Calculated properties

Crystal & Space group & Functional & Result & experiment \\
\hline
InAs3O9 & Cc, monoclinic & r²SCAN & formation energy per atom -1.37 eV per atom & - \\
Ir & Fm-3m & r²SCAN & K0 363 GPa & Ir (fcc, Fm-3m): bulk modulus = 383 GPa (powder, 300 K, diamond-anvil cell x-ray diffraction) \\
Na6Sr4TaSbO12 & F222, orthorhombic & HSE & theoretical electronic band gap 4.77 eV & - \\
K2Si4O9 & P-421m & HSE & theoretical electronic band gap 5.91 eV & - \\